Calculated properties

Task: estimate the HSE06 with spin-orbit coupling result for AgCd₂GaSe₂S₂ (Cm).
Answer: computed band gap 0.96 eV

Task: estimate the DFT (r2SCAN) result for Ni₁₆Si₃₁B (I-43m).
Answer: magnetic moment 0.00 μB per atom

Task: estimate the DFT (r2SCAN) result for the FeNi₅Ge₃ (10-10) surface (P6₃/mcm).
Answer: surface energy 1.31 J/m²

Q: What does r2SCAN+rVV10 give for BaInGeF (P4/nmm)?
A: The volume is 23.7 Å³ per atom.

Task: estimate the HSE06+D3 result for BiInF₈ (P-1).
Answer: computed band gap 4.44 eV

Task: estimate the DFT (r2SCAN) result for Fe2TaGe (Fm-3m).
Answer: formation energy -0.10 eV per atom

Q: What does r2SCAN+U give for CuCo₁₁O₁₁F (C2/m)?
A: The formation energy is -1.19 eV per atom.

Task: estimate the r2SCAN+rVV10, averaged at 300 K result for ordered MgSn₀.₅Si₀.₅P₂ (I-4).
Answer: mean hole mass 0.75 mₑ

Task: estimate the DFT (r2SCAN) result for Ni₂Pd (Fd-3m).
Answer: formation energy 0.07 eV per atom

Q: What does DFT (r2SCAN) give for ordered Mg₀.₅Cd₀.₅Zr₆C₃Te₂ (P-6)?
A: The formation energy is -0.88 eV per atom.

Q: What does hybrid DFT (HSE06) give for orthorhombic lanthanum gallium oxide (Pnma)?
A: The computed least direct gap is 5.56 eV, the density is 7.23 g/cm³ and the energy above competing phases is 14 meV/atom.
In experiments on LaGaO3 (Pnma), the band gap is 4.4 eV and the density is 7.208 g/cm³ (perovskite, from unit-cell volume).

Q: What does DFT (r2SCAN) give for Cs2Cu4TiMoTe4Se4 (C2)?
A: The shear modulus is 12 GPa and the Young's modulus is 29 GPa.

Task: estimate the DFT (r2SCAN) result for Ir₂PtGe₇ (I4/mmm).
Answer: bulk modulus 143 GPa

Q: What does hybrid DFT (HSE06) give for BiO2 (P21/c)?
A: The computed least direct gap is 1.37 eV.
In the lab, BiO2 (C2/c) shows an optical gap of 2.0 eV (at an unstated temperature).

Task: estimate the G₀W₀@r2SCAN result for InGaSeS₂ (P-3m1).
Answer: computed band gap by G0W0 2.23 eV

Task: estimate the DFT (r2SCAN) result for Hg₂GeSe₄ (I-4).
Answer: magnetic moment 0.00 μB per atom

Q: What does hybrid DFT (HSE06) give for YBi₁₅O₂₄ (Pm)?
A: The computed band gap with spin-orbit coupling is 2.33 eV.

Task: estimate the DFT (r2SCAN) result for Li2WO4·H2O (Pna21).
Answer: shear modulus 13 GPa and Young's modulus 33 GPa

Task: estimate the DFT (r2SCAN) result for gamma-SrRh₂As₂.
Answer: bulk modulus 85 GPa

Task: estimate the DFT (r2SCAN) result for V₁₆Cd₈C₁₁ (R-3m).
Answer: density 7.12 g/cm³, cohesive energy 5.21 eV/atom and states at Fermi level 0.49 per eV per atom

Task: estimate the DFT (r2SCAN) result for ferrous dititanate (Cmcm).
Answer: largest atomic moment 3.40 μB, magnetisation 0.00 T and lead of parallel spins over the best other order -31 meV per magnetic atom

Task: estimate the r2SCAN+rVV10 result for the (001) surface of Pt3Te (I4/mmm).
Answer: surface energy 0.33 J/m²

Task: estimate the r2SCAN+rVV10 result for MgCuP (Pnma).
Answer: density 4.54 g/cm³, energy above competing phases -24 meV/atom and cohesive energy 3.68 eV/atom

Q: What does DFT (r2SCAN) give for Be₂Si₄C₅ (P4₂/nmc)?
A: The formation energy is -0.20 eV per atom.

Task: estimate the DFT (r2SCAN) result for Hf₄N (P-3m1).
Answer: volume 18.2 Å³ per atom

Task: estimate the DFT (r2SCAN) result for Ta₄CN₃ (Fmm2).
Answer: volume 10.9 Å³ per atom

Task: estimate the r2SCAN+rVV10 result for BaGeN₂ (Cmce).
Answer: magnetic moment 0.00 μB per atom

Task: estimate the DFT (r2SCAN) result for Co₃Ni₂Pt (C2).
Answer: bulk modulus 224 GPa

Q: What does DFT (r2SCAN) give for Hf2NiSi4SbTe (Cmmm)?
A: The volume is 17.8 Å³ per atom.

Q: What does DFT (r2SCAN) give for PbHf₂GeO₈ (I-42m)?
A: The shear modulus is 43 GPa and the Young's modulus is 119 GPa.

Task: estimate the r2SCAN+rVV10 result for RaBa₄O₅ (P6₃/mmc).
Answer: formation energy -2.77 eV per atom

Q: What does DFT (r2SCAN) give for the BaMgGe (001) surface (P4/nmm)?
A: The adsorption energy of whole NH3 in r2SCAN is -0.48 eV.